Simulation summary

PET-OMAD-S (machine-learned potential) predicts that Al4NP3 in R3m has an isotropic shear modulus μ (Hill approximation) of 41.84 GPa, a VRH-averaged elastic modulus E of 109.5 GPa, a single-crystal elastic constant C11 of 146.1 GPa, a single-crystal elastic constant C12 of 69.09 GPa, a single-crystal elastic constant C13 of 57.22 GPa and a single-crystal elastic constant C33 of 204.3 GPa.

revTPSS gives Pd<sub>3</sub>PtSn<sub>4</sub> intermetallic in #6 (remark: doubtful: it includes the strain energy of another functional's geometry) an E<sub>f</sub> of -0.61 eV/atom.

DFT (LDA) predicts that RhCu<sub>2</sub>In intermetallic in #123 has an E<sub>f</sub> of -0.16 eV/atom.

r2SCAN+rVV10 predicts that ordered PtS<sub>1.5</sub>Se<sub>0.5</sub> in #6 (on the lattice of Sn2S3Se) has a lowest zone-center optical phonon frequency (negative if imaginary) of 99.20 cm-1.

PBEsol+D3(BJ) gives ordered CuS<sub>0.25</sub>Se<sub>0.25</sub>Te<sub>0.5</sub> in #156 a density of electronic states g(E) within roughly 0.2 eV on either side of the Fermi level of 0.743 states/eV per atom.

hybrid DFT (HSE06) predicts that W3Ta in Pm-3n (remark: doubtful: it includes the strain energy of another functional's geometry) has an E<sub>f</sub> of 0.14 eV/atom.

DFT (r2SCAN) predicts that CaAg4P2 in Cmmm has a longest Ag bond length in the first coordination shell of 2.927 angstrom.

DFT (LDA) gives Mg2CdHgS2Se2 in Pmm2 (-1.5% biaxial strain in the (010) plane) an energy difference ΔE with respect to the unstrained lattice of 3.005 meV/atom and a ⟨σ<sub>∥</sub>⟩ (tension positive) of -1.231 GPa.

DFT (r2SCAN) predicts that CsKIn2O2 in Cm (+1.2% shear strain between [001] and [010]) has a theoretical smallest valence-to-conduction band gap at the same k-point of 1.651 eV.

MACE-MPA-0 (machine-learned potential) predicts that NbMo3 in Fm-3m has a lowest zone-center optical phonon frequency (negative if imaginary) of 199.4 cm-1.

RPA@r2SCAN gives RbClF in #139 an E<sub>f</sub> of -1.95 eV/atom.

hybrid DFT (HSE06) gives the lithium strontium lead arsenide Li<sub>2</sub>SrPbAs<sub>2</sub> in #164 (on the lattice of Li2SrPbSb2) a theoretical band gap of 0.70 eV.

hybrid DFT (HSE06) gives the lanthanum palladium copper germanide La<sub>2</sub>PdCuGe<sub>2</sub> in #187 (at 6 GPa) a theoretical band gap of 0.00 eV.

As measured, unstrained InGaZnO4 (R-3m) has a band gap of 3.5 eV (single crystal). DFT (r2SCAN) predicts that IGZO in #160 (+3% shear strain between [0001] and [11-20]) has a theoretical smallest valence-to-conduction band gap at the same k-point of 1.707 eV.

WC gives the lutetium tungsten nitride LuWN<sub>3</sub> in #11 (remark: doubtful: it includes the strain energy of another functional's geometry) an E<sub>f</sub> of -1.27 eV/atom.

TM predicts that Sc<sub>2</sub>Zr<sub>2</sub>Cu intermetallic in #139 has a density of electronic states g(E) within roughly 0.2 eV on either side of the Fermi level of 1.370 states/eV per atom.

PET-MAD-S 1.6 (machine-learned potential) predicts that GaAsSSe<sub>3</sub> in #1 (on the lattice of InAsSSe3) (remark: without LO-TO splitting) has a maximum zone-center phonon frequency (no LO-TO splitting) of 363 cm-1.

DFT (r2SCAN) predicts that ordered MnAlSi<sub>0.75</sub>Ge<sub>0.25</sub> in #107 has a magnetic moment per atom of 0.74 μ_B/atom.

Measurements on unstrained TeO3 (R-3c) find a volume of 11.35 Å³/atom (diffraction). TM predicts that TeO3 in R-3c (-2% biaxial strain in the (0001) plane) has an atomic volume of 11.1 Å³/atom.

DFT (r2SCAN) gives TiNi<sub>2</sub> intermetallic in #63 an atomic volume of 12.1 Å³/atom.

DFT (PBEsol) gives the gadolinium gold fluoride GdAuF<sub>6</sub> in #148 (remark: doubtful) a density ρ of 5.360 g cm⁻³, a unit-cell edge length a of 5.806 angstrom, a c-axis length of 14.90 angstrom and an average nearest-neighbor distance at the 6-coordinate Gd site of 2.199 angstrom.

hybrid DFT (HSE06) predicts that the barium lead sulfide BaPb<sub>2</sub>S<sub>3</sub> in #71 (remark: doubtful) has a directional harmonic mean hole mass ⟨1/m<sub>h</sub>*⟩⁻¹ of 0.296 m0.

DFT (LDA) gives Ag<sub>2</sub>CdSiSe<sub>4</sub> in #121 (remark: doubtful) a directional harmonic mean hole mass ⟨1/m<sub>h</sub>*⟩⁻¹ of 0.675 m0.

SevenNet-0 (machine-learned potential) predicts that Ti<sub>3</sub>TaNi<sub>2</sub> intermetallic in #42 has a B<sub>0</sub> of 154 GPa.